{"compound": "In2WO6", "space_group": "P42/mnm", "system": "(001) surface, 9.6 Å film", "method": "r2SCAN meta-GGA", "theoretical band gap Eg [eV]": 2.05}
{"compound": "2H-SiC", "system": "(10-10)-oriented surface, d_slab = 10.7 Å, hydrogen termination", "method": "PBE0@PBE", "theoretical band gap Eg [eV]": 4.36, "experiment": "bulk SiC (2H, P63mc): band gap = 3.2 eV"}
{"compound": "MgCdSn₂O₆", "space_group": "R3, No. 146", "method": "HSE06@PBE", "theoretical band gap Eg [eV]": 3.04}
{"compound": "CaAgP", "space_group": "P-62m, No. 189", "method": "HSE06 hybrid DFT", "remark": "doubtful: the step to a band edge, which was taken from another method's bands, may not hold here", "theoretical band gap Eg [eV]": 0.00}
{"compound": "PtNiAl₂", "space_group": "Pmn2₁, No. 31", "system": "(100)-oriented surface, 4.1 Å thin film", "method": "DFT-LDA", "theoretical band gap Eg [eV]": 0.00}
{"compound": "LaSi₂NbO₈", "space_group": "I-4m2, No. 119", "system": "(100)-oriented surface, 3.4 Å thin film", "method": "DFT (PBE)", "theoretical band gap Eg [eV]": 1.21}
{"compound": "Sc4InN5", "space_group": "C2/m", "system": "(110) surface, 12.1 Å film", "method": "DFT (PBE)", "theoretical band gap Eg [eV]": 0.91}
{"compound": "LiCd", "system": "film, in (111) orientation,, thickness ≈ 8 Å, Zn substituted for the outermost Cd", "method": "DFT (PBE)", "theoretical band gap Eg [eV]": 0.00}
{"compound": "IrSi", "system": "(100) film, about 8 Å thick, with C for the outermost Si", "method": "optB86b-vdW", "theoretical band gap Eg [eV]": 0.00}
{"compound": "ordered GaTe₀.₅Se₀.₅", "space_group": "P3m1, No. 156", "system": "free-standing 2D crystal, 2 layers thick", "method": "PBE0@PBE", "theoretical band gap Eg [eV]": 2.20, "experiment": "GaTe0.5Se0.5 (alloy, monoclinic, C2/m): band gap = 1.8 eV (nanostructure, photoluminescence)"}
{"compound": "KCaCO₃F", "space_group": "P-6m2, No. 187", "system": "(11-20)-oriented surface, 12.9 Å thin film", "method": "DFT-LDA", "theoretical band gap Eg [eV]": 4.03}
{"compound": "epsilon-Cu₃Sn", "space_group": "Pmmn, No. 59", "system": "(100)-oriented surface, 6.3 Å thin film", "method": "DFT-LDA", "theoretical band gap Eg [eV]": 0.00, "experiment": "bulk Cu3Sn (Cmcm): band gap = 0 eV (metallic, no gap)"}
{"compound": "ordered Al₀.₇₅Ga₀.₂₅N", "space_group": "P-43m, No. 215", "method": "HSE06@PBE", "theoretical band gap Eg [eV]": 4.68, "experiment": "Al0.75Ga0.25N (alloy, wurtzite, P63mc): band gap = 5.25 eV (film, 300 K, deep-UV photoluminescence)"}
{"compound": "ordered Sn₀.₅Si₀.₅O₂", "space_group": "P-42₁m, No. 113", "method": "DFT-LDA", "theoretical band gap Eg [eV]": 1.47}
{"compound": "Na2HgO2", "system": "(110) film, about 7 Å thick", "method": "DFT (PBE)", "theoretical band gap Eg [eV]": 1.96}
{"compound": "BC8 Si", "system": "(001)-oriented surface, d_slab = 10.0 Å, hydrogen termination", "method": "HSE03", "theoretical band gap Eg [eV]": 0.81, "experiment": "bulk Si (Ia-3): band gap = 0.03 eV (far-infrared transmission)"}
{"compound": "Be₆ZnCdO₈", "space_group": "Imm2, No. 44", "method": "vdW-DF", "theoretical band gap Eg [eV]": 2.93}
{"compound": "HgSbAsO₆", "space_group": "P312, No. 149", "method": "GW (G₀W₀@PBE)", "theoretical band gap Eg [eV]": 1.46}
{"compound": "YAl₂N₃", "space_group": "P-3m1, No. 164", "system": "(10-10)-oriented surface, 13.4 Å thin film", "method": "DFT (PBEsol)", "theoretical band gap Eg [eV]": 0.29}
{"compound": "SnSe₂", "space_group": "I-42d, No. 122", "system": "(110)-oriented surface, 10.2 Å thin film", "method": "HSE06@PBE", "theoretical band gap Eg [eV]": 1.96, "experiment": "bulk SnSe2 (P-3m1): band gap = 1.23 eV (piezoreflectance and absorption)"}
{"compound": "LaLuO₃", "space_group": "P3m1, No. 156", "method": "DFT (PBE)", "theoretical band gap Eg [eV]": 4.19, "experiment": "LaLuO3 (perovskite, Pnma): optical gap = 5.6 eV"}
{"compound": "beta-NaAlO₂", "system": "(010)-oriented surface, 7.1 Å thin film", "method": "HSE06@PBE", "theoretical band gap Eg [eV]": 4.60}
{"compound": "Ba2WTeO8", "space_group": "I-4", "method": "revPBE", "theoretical band gap Eg [eV]": 3.16}
{"compound": "SrAl₂Si₂", "space_group": "P-3m1, No. 164", "system": "(11-20)-oriented surface, 10.4 Å thin film", "method": "r2SCAN meta-GGA", "theoretical band gap Eg [eV]": 0.27}